WS2 (P63/mmc), +2% biaxial strain in the (0001) plane, other dimensions held by PBE+D3(BJ) => lowest zone-centre optic mode frequency (negative when imaginary) 26.51 1/cm, average electronic part of the relative permittivity 11.76; vs expt.: unstrained WS2 (3R, R3m): electronic permittivity 6.8 (along c, 77 K, derived from reflectance at 0.83 um, liquid-nitrogen temperature)
Pd6SnGeSi (P-6) by PBE+SOC => density of states N(E) averaged over approximately EF ± 0.2 eV 0.222 states/eV per atom
cubic perovskite CsPbBr3, +1% biaxial strain in the (111) plane by PBE => strain energy per atom 0.517 meV atom⁻¹, avg. in-plane stress (+ = tension) 0.197 GPa
rocksalt BaSe by PET-OMAD-S (machine-learned potential) => cell volume per atom 35.3 Å^3/atom; vs expt.: volume 35.94 Å³/atom (diffraction)
ZrWC2 (P-6m2) by r2SCAN => θD from elastic constants 514.5 K
ordered Zr0.5Ti0.5O2 (Cmmm), +1.2% biaxial strain in the (001) plane by LDA => cell volume per atom 11.5 Å^3/atom
hcp Cu by EAM (force field) => cell volume per atom 12.0 Å^3/atom; vs expt.: Cu (Fm-3m): volume 11.81 Å³/atom (diffraction)
Ba3Fe2O5Se (P4/mmm) by MACE-MPA-0 (machine-learned potential) => lowest zone-centre optic mode frequency (negative when imaginary) 54.83 1/cm
rocksalt AgCl, -3% biaxial strain in the (110) plane by MACE-MPA-0 (machine-learned potential) => cell volume per atom 22.0 Å^3/atom; vs expt.: unstrained AgCl (Fm-3m): volume 21.33 Å³/atom (diffraction)
Zn2SnSe2Te (P3m1), at 1.5 GPa by WC => cell volume per atom 22.3 Å^3/atom
Sb2AlP3 (P-6m2) by MACE-MPA-0 (machine-learned potential) => ΔHf 0.12 eV atom⁻¹
ordered Mg0.6Zn0.4O (R-3m) by PBEsol => lowest zone-centre optic mode frequency (negative when imaginary) 98.86 1/cm
HfZrTi2O8 (P422) by PBEsol => ΔHf -3.36 eV atom⁻¹
Cs2Cu2TiSe4 (P42/mcm), at 0.5 GPa by PBE (remark: doubtful) => hole effective mass (harmonic mean over directions) 1.191 m_e
ringwoodite (Mg2SiO4), +3.6% shear strain between [001] and [110] by PBE (remark: doubtful) => hole effective mass (harmonic mean over directions) 2.319 m_e
HfMoO5 (C2) by PBEsol => ΔHf -2.65 eV atom⁻¹